Computed values

According to hybrid DFT (HSE06), hexagonal AlInCu6 [P-6m2] has a computed band gap of 0.00 eV.
At the PET-MAD-S 1.6 (machine-learned potential) level, tetragonal Mg2TeH2 [I4/mmm] shows a shear modulus (Hill average) of 25.40 GPa, a Young's modulus (Hill average) of 66.37 GPa, an elastic constant C11 of 136.2 GPa, an elastic constant C12 of 28.91 GPa, an elastic constant C13 of 22.90 GPa and an elastic constant C33 of 99.65 GPa.
At the SOGGA11-X level, monoclinic SnCl3 [C2/m] shows a computed smallest direct gap of 5.564 eV.
At the DFT (PBEsol) level, CoNiCuAl2 [P3m1] shows a density of states within about 0.2 eV of the Fermi level of 0.572 states/eV per atom, a shear modulus (Hill average) of 60.83 GPa, a Young's modulus (Hill average) of 160.9 GPa, an elastic constant C11 of 243.2 GPa, an elastic constant C12 of 126.0 GPa and an elastic constant C13 of 76.35 GPa.
According to DFT (r2SCAN), hexagonal Zn2MgSe3 [P6_3mc] (remark: without LO-TO splitting) has a highest zone-center phonon frequency of 337 cm-1.
When unstrained Sr2Sb2O2S3 (P21/c) is measured, the band gap is 2.44 eV (powder, diffuse reflectance). According to DD-RSH-CAM, monoclinic Sr2Sb2O2S3 [C2/m] (-1.2% isotropic strain within the (001) plane) has a computed smallest direct gap of 1.906 eV.
According to DFT (PBEsol), tetragonal ZnMgGe2P4 [I-4] has a lowest optical phonon at the zone centre (negative if imaginary) of 90.66 cm⁻¹.
At the DFT (LDA) level, triclinic Sn7ZrO16 [P1] (remark: doubtful: it includes the strain energy of another functional's geometry) shows an energy of mixing from ZrO2 and SnO2 in the Pbca structure of 6.862 meV/atom.
According to hybrid DFT (HSE06), orthorhombic InAl2Y6Zn3 [Immm] has a volume of 23.8 Å³/atom.
According to DFT (r2SCAN), tetragonal CuPd2Sc [P4/mmm] (remark: without LO-TO splitting) has a highest zone-center phonon frequency of 229 cm-1.
According to WC, orthorhombic AuRb2Cs2I3 [Cmmm] has a volume of 47.7 Å³/atom.
According to r2SCAN+SOC, tetragonal PdRb2F5 [P4/mmm] has a volume of 19.3 Å³/atom.
At the TASK level, cubic RuZrLiP [F-43m] (remark: doubtful) shows a mean electron effective mass of 0.42 m_e.
According to GFN1-xTB (tight binding), trigonal PtNb2S4Se2 [P3m1] (remark: without LO-TO splitting) has a highest zone-center phonon frequency of 311 cm-1.
At the DFT (LDA) level, orthorhombic Al4GaAs4Sb [Imm2] shows a mean electron effective mass of 0.35 m_e.
According to DFT (r2SCAN), tetragonal La2AsS [P4/mmm] has a formation energy of -2.18 eV/atom.
At the DSH level, tetragonal AgCs5Br4 [I4/mmm] shows a computed band gap of 2.76 eV.
At the DFT (PBEsol) level, triclinic GaLuRb2BrCl5 [P1] shows a formation energy of -1.86 eV/atom.
According to DFT (r2SCAN), monoclinic Nb2Ta4C5N [Cm] has a volume of 11.4 Å³/atom.
At the DFT (PBEsol) level, Cu2HgSnS2Te2 [Fmm2] shows an elastic Debye temperature of 202.7 K.
According to SG4, trigonal RhNaS2 [P-3m1] (remark: without LO-TO splitting) has a highest zone-center phonon frequency of 331 cm-1.
According to MEAM (force field), tetragonal Cu2Ni [I4/mmm] (ε_[110] = -2.4%, uniaxial) has an energy relative to the unstrained cell of 1.958 meV/atom and a uniaxial stress, positive in tension of -2.216 GPa.
According to r2SCAN+SOC, cubic InAuMg2 [Fm-3m] has a density of states within about 0.2 eV of the Fermi level of 0.292 states/eV per atom.
According to DFT (r2SCAN), tetragonal ScYSi [I4/mmm] has a computed band gap of 0.00 eV.